Simulation summary

PET-OMat-S (machine-learned potential) gives Fe2CoB2 (iron cobalt boride) (space group P2/m) a maximum zone-centre vibrational frequency of the computational cell of 797.9 cm^-1.

MACE-MPA-0 (machine-learned potential) predicts that Ba1 Bi1 Ca1 O6 Sb1 (space group R3) has a Hill-averaged shear modulus GH of 53.04 GPa, an E_Hill of 137.5 GPa, a maximum zone-centre vibrational frequency of the computational cell of 656.8 cm^-1, a mixing enthalpy with respect to R-3 Ca2BiSbO6 and R-3 Ba2BiSbO6 of 22.85 meV atom⁻¹, a Poisson's ratio (Hill) of 0.296 and a longitudinal wave velocity of the polycrystalline aggregate of 5.318 km s⁻¹.

r²SCAN predicts that Li2HfP2 (lithium hafnium phosphide) (space group P-3m1) has a volumetric mass density of 5.037 g/cc, an average nearest-neighbor distance of 2.476 Å, an a of 3.836 Å, a length of lattice vector c of 6.578 Å and a mean bond length between the Li site and its 4 nearest neighbours of 2.480 Å.

GGA-PBEsol predicts that Ca2 Se4 Si1 (space group Ama2) has a K0 of 36 GPa.

GW (G0W0@r²SCAN) gives S1 Se2 Zn3 (space group Cc) a calculated E_gap of 2.87 eV.

DD-r²SCANH gives ordered Cd0.25Zn0.75S (space group R3m) a calculated E_gap of 3.25 eV. Experiment gives Cd0.25Zn0.75S (alloy, P63mc) a band gap of 3.2 eV (film, optical absorption).

DFT-LDA predicts that the Ti-Mn-Al-Ga compound TiMnAlGa (space group I4/mmm) (remark: doubtful: it includes the strain energy of another functional's geometry) has a mixing enthalpy with respect to P4/mmm TiMnAl2 and P4/mmm TiMnGa2 of -5.470 meV atom⁻¹.

TM predicts that the Mn-Fe-Pt compound MnFePt2 (space group I-4m2) has a formation energy from the elements of -0.27 eV/atom.